Calculated properties

compound	space group	system	method	result	experimental value
GeSb2Se2Te2	R3m	-	rVV10	volume 29.7 Å3/atom	-
hcp Co	P63/mmc	(10-10) surface, 6.5 Å film	PBE	γ_surf 2.29 J/m2	Co (β (HCP), P63/mmc): mean surface energy 2.1 J/m²
BaS2Sn	-	thin film exposing the (010) face, thickness ≈ 12 Å, Ca substituted for the outermost Ba	PBEsol	calculated VBM–CBM gap 1.73 eV	-
HfO10Sc2Y2Zr	Cm	-	r²SCAN	average distance d_avg from Y to the 6 nearest atoms 2.257 angstrom; average distance d_avg from Sc to the 6 nearest atoms 2.154 angstrom	-
O5Ta2	Cmmm	-	RPBE	calculated minimum direct energy gap 2.751 eV	O5Ta2 (Amm2): band gap 4.0 eV (powder, diffuse reflectance)
1T-Te2Ti	P-3m1	nanosheet, 2L	LDA	workfunction 5.12 eV	Te2Ti (1T-CdI2 type, P-3m1): work function 5.5 eV ((001) face, very-low-energy electron diffraction)
PbS	P63mc	(10-10) surface, 10.7 Å thick	PBE	average nearest-neighbour interatomic distance 2.780 angstrom; height difference between the highest and lowest nuclei in the film 9.184 angstrom; separation of the closest pair of atoms 2.729 angstrom	-
I3In2Tl	-	nanosheet	HSE06	calculated VBM–CBM gap 2.90 eV	-